Rh4Pt4Sb in Cmmm
functional: r²SCAN
computed Eg: 0.0 eV

LuAu in Pnma
functional: r²SCAN
shear elastic modulus: 28 GPa
E: 78 GPa

NaNb(AsO₄)₂ in C2/m
functional: r²SCAN+rVV10
shear elastic modulus: 32.3 GPa
E: 78.4 GPa

Mg₂CdAs₂ in Cm
functional: r²SCAN+rVV10
computed Eg: 0.3 eV

Ba2ZnAs2 in Ibam
functional: r²SCANh
V/N: 31 Å³/atom
lab value: volume 30.14 Å³/atom (200 K, diffraction)

Ta4WC5 in I4/m
functional: PBE
V/N: 11 Å³/atom

Na₃TaO₄ in C2/c
functional: r²SCAN
crystal density: 5.47 g/cm^3
energy relative to competing phases: -97 meV atom⁻¹
energy of cohesion: 5.34 eV atom⁻¹

Li2CePt2As2 in R-3m
functional: r²SCAN
total magnetic moment per atom: 0.1 Bohr magnetons per atom

CoMnO₄ in P-42₁m
functional: r²SCAN
largest site-resolved magnetic moment: 2.31 μ_B
μ_0M_s: 0.00 T
abs(P(EF)): 0.0 %
energetic preference for ferromagnetism over the lowest-lying alternative ordering: -17.8 meV per magnetic atom

FeAs in P4/nmm
functional: r²SCAN
V/N: 21 Å³/atom
lab value: FeAs (Pnma): volume 13.81 Å³/atom (diffraction)

SbBrF2 in I-4
functional: r²SCAN+D4
crystal density: 3.86 g/cm^3

Sr4CaPtIn2 in Fmmm
functional: r²SCAN
heat of formation: -0.6 eV atom⁻¹

K2Ni(CO3)2 in C2/m
functional: r²SCAN
total magnetic moment per atom: 0.2 Bohr magnetons per atom

KAuS₂ in Pmmm, spin-unpolarized
functional: r²SCAN
crystal density: 4.75 g/cm^3
energy of cohesion: 3.22 eV atom⁻¹

Sr₂ZnS₃ in Pnma
functional: r²SCAN
crystal density: 3.94 g/cm^3
energy relative to competing phases: 36 meV atom⁻¹
energy of cohesion: 4.25 eV atom⁻¹

Na₂TlTaTe₄ in I-42m
functional: r²SCAN+rVV10
V/N: 33 Å³/atom